First-principles data

Crystal & Symmetry & experiment & Theory & Mean atomic volume [Å³ per atom] \\
\hline
NaCu$_2$Ga$_3$ & #63 & - & DFT (r2SCAN) & 17.0 \\
3C-carborundum & #216 & volume = 10.35 Å³/atom (diffraction) & r2SCAN+rVV10 & 10.3 \\
NaCl-type thallium monoiodide & - & TlI (Pm-3m): volume = 36.99 Å³/atom (diffraction) & r2SCAN+rVV10 & 42.2 \\
TiNbN$_2$ & #59 & - & DFT (r2SCAN) & 10.1 \\